Simulation summary

PET-OMAD-S (machine-learned potential) predicts that ZnLa (No. 221) has a volume of 24.9 Å³/atom. In the lab, it shows a volume of 26.37 Å³/atom (diffraction).
GFN1-xTB (tight binding) gives SiSn (P-6m2) (-2.4% biaxial strain in the (0001) plane) a volume of 26.6 Å³/atom.
PET-OMAD-S (machine-learned potential) gives Ba2SeS (No. 123) a transverse speed of sound in a polycrystal of 2.155 km/s and an elastic Debye temperature of 221.1 K.
PET-OMat-S (machine-learned potential) predicts that Ga2PAs (No. 166) has a shear modulus (Hill average) of 30.15 GPa, a Young's modulus (Hill average) of 80.07 GPa, an elastic constant C11 of 125.4 GPa, an elastic constant C12 of 52.71 GPa, an elastic constant C13 of 59.11 GPa and an elastic constant C33 of 105.9 GPa.
MACE-MPA-0 (machine-learned potential) predicts that AlCo2Ta (No. 123) (remark: doubtful: it relaxed to a cell whose proportions differ from the given one's by over 8%) has an elastic constant C44 of 76.75 GPa, a Poisson's ratio (Hill average) of 0.350, a longitudinal speed of sound in a polycrystal of 5.356 km/s, a transverse speed of sound in a polycrystal of 2.572 km/s and an elastic Debye temperature of 366.2 K.
r²SCAN gives YSi2 (No. 166) (on the lattice of CaSi2) (remark: doubtful) a Drude plasma energy (in the basal plane) of 4.669 eV.
WC predicts that AlAu2Hf (No. 225) has a theoretical band gap of 0.00 eV.
PBEsol predicts that NbHfC2 (No. 123) has an elastic Debye temperature of 648.5 K.
PBEsol gives zinc-blende SiGe (at 1 GPa) a mean electron mass of 0.26 m_e.
PBEsol gives CaZn2Sb2 (P-3m1) (at 3 GPa) a lowest optical phonon at the zone centre (negative if imaginary) of 45.04 cm⁻¹.
GFN1-xTB (tight binding) gives anatase TiO2 (No. 141) (at 3 GPa) (remark: without LO-TO splitting) a top optical phonon of 553 cm-1. Measurements on TiO2 (anatase, I41/amd) at ambient pressure find a highest zone-centre phonon of 639 cm⁻¹ (powder, Raman).
PET-OMAD-S (machine-learned potential) gives Cr3Si-type Nb3Sb a bulk modulus of 166 GPa.
PET-OMAD-S (machine-learned potential) predicts that Al2AgCuS4 (No. 82) has a volume of 19.3 Å³/atom.
PET-OMAD-S (machine-learned potential) predicts that rock-salt SrSe (Fm-3m) has a shear modulus (Hill average) of 26.74 GPa, a Young's modulus (Hill average) of 65.74 GPa, an elastic constant C11 of 98.96 GPa, an elastic constant C12 of 11.28 GPa, an elastic constant C44 of 18.98 GPa and a Poisson's ratio (Hill average) of 0.230.
PBE predicts that B2 AlNi has a volume of 12.1 Å³/atom. Measurements on it find a volume of 11.96 Å³/atom (diffraction).
PBE gives rutile-type RhO2 (-3% biaxial strain in the (110) plane) a volume of 10.2 Å³/atom.